Calculated properties

HSE06 hybrid DFT predicts that HfRhBi (F-43m) (on the lattice of HfRhSb) has a theoretical smallest valence-to-conduction band gap at the same k-point of 1.226 eV.
optB88-vdW gives MgGeN2 (I-42d) (at 3 GPa) a theoretical smallest valence-to-conduction band gap at the same k-point of 2.817 eV. In experiments on MgGeN2 (Pna21), the band gap is 4.28 eV (film, optical transmittance).
HSE06 hybrid DFT predicts that InGaBAlP4 (Pm) (-1.2% uniaxial strain parallel to [001]) has a theoretical smallest valence-to-conduction band gap at the same k-point of 1.257 eV, an E_strain of 1.398 meV per atom and a uniaxial normal stress (compression negative) of -1.927 GPa.
HSE06 hybrid DFT predicts that SiO2 (P21/c) (-1.6% biaxial strain in the (001) plane) has a theoretical smallest valence-to-conduction band gap at the same k-point of 7.601 eV. In experiments on unstrained SiO2 (P42/mnm), the optical gap is 8.75 eV (single crystal, 290 K, optical absorption threshold).
HSE06 hybrid DFT predicts that Al5NP3As (R3m) has a theoretical smallest valence-to-conduction band gap at the same k-point of 0.711 eV and a directionally averaged hole effective mass (harmonic mean) of 0.358 mₑ.
r²SCAN+D3(BJ) predicts that Sn3HfO8 (Cmmm) has a theoretical smallest valence-to-conduction band gap at the same k-point of 2.724 eV.
HSE06 hybrid DFT gives indium antimonate (InSbO4) (Cmcm) (using the InAsO4 cell parameters) a theoretical smallest valence-to-conduction band gap at the same k-point of 2.861 eV.
PBE0 predicts that Au3PSe4 (I-42m) has a theoretical smallest valence-to-conduction band gap at the same k-point of 0.455 eV.
HSE06 hybrid DFT predicts that TlAsTe2 (R3m) has a theoretical smallest valence-to-conduction band gap at the same k-point of 0.723 eV.
LC-ωPBE+SOC predicts that TlAsS2 (R3m) has a theoretical smallest valence-to-conduction band gap at the same k-point of 5.773 eV. Experimentally, TlAsS2 (lorandite, P21/c) has a band gap of 1.8 eV.
HSE06 hybrid DFT gives zinc-blende ZnS a theoretical smallest valence-to-conduction band gap at the same k-point of 3.317 eV. In the lab, ZnS (F-43m) shows a band gap of 3.67 eV (sphalerite).
HSE06 hybrid DFT predicts that Tl3NaBr4 (Cmmm) (+3% uniaxial strain parallel to [010]) has a theoretical smallest valence-to-conduction band gap at the same k-point of 2.837 eV.
GW (G0W0@HSE06) gives gamma-copper(I) iodide (F-43m) a theoretical smallest valence-to-conduction band gap at the same k-point of 2.711 eV. Experiment gives CuI (F-43m) a band gap of 3.1 eV (zincblende).
HSE06 hybrid DFT gives ZnHg2Cd2Se5 (Cm) (biaxial ε_∥ = +0.75%, (001) plane) a theoretical smallest valence-to-conduction band gap at the same k-point of 0.838 eV, an E_strain of 0.628 meV per atom and an average in-plane stress (tensile positive) of 0.479 GPa.
GW (G0W0@HSE06) gives magnesium dititanate (MgTi2O5) (Pmmn) a theoretical smallest valence-to-conduction band gap at the same k-point of 6.004 eV. In the lab, MgTi2O5 (Cmcm) shows a band gap of 3.6 eV (298 K).
optB88-vdW predicts that lithium hexafluorophosphate (LiPF6) (Fm-3m) has a theoretical smallest valence-to-conduction band gap at the same k-point of 7.057 eV.
ωB97X gives SnRbP (P3m1) a theoretical smallest valence-to-conduction band gap at the same k-point of 5.244 eV.
LDA+SOC gives InAlP2 (P-4m2) (+3% biaxial strain in the (100) plane, other dimensions held) a theoretical smallest valence-to-conduction band gap at the same k-point of 0.871 eV. In the lab, Al0.5In0.5P (alloy, F-43m) shows a smallest direct gap of 2.69 eV (film, 5 K).
HSE06 hybrid DFT predicts that sodium disulfide (NaS) (R3m) has a theoretical smallest valence-to-conduction band gap at the same k-point of 2.260 eV.
HSE06 hybrid DFT predicts that ordered Mg0.75Zn0.25O (P4/nmm) (biaxial ε_∥ = -1.5%, (001) plane) has a theoretical smallest valence-to-conduction band gap at the same k-point of 5.437 eV.
HSEsol predicts that Zn4CdMgTe6 (P3m1) has a theoretical smallest valence-to-conduction band gap at the same k-point of 1.756 eV.
QSGW gives Zr2SiGeO8 (I-4m2) (-1% biaxial strain in the (110) plane) a theoretical smallest valence-to-conduction band gap at the same k-point of 8.463 eV.
ωB97X predicts that AlCuCOCl4 (P-1) (+1% [100] uniaxial strain, lateral dimensions fixed) (remark: doubtful: the cell may not be fully relaxed) has a theoretical smallest valence-to-conduction band gap at the same k-point of 10.84 eV.
evGW0@r²SCAN predicts that Li3NaB2F10 (C2/m) (biaxial ε_∥ = +1%, (001) plane) has a theoretical smallest valence-to-conduction band gap at the same k-point of 12.65 eV.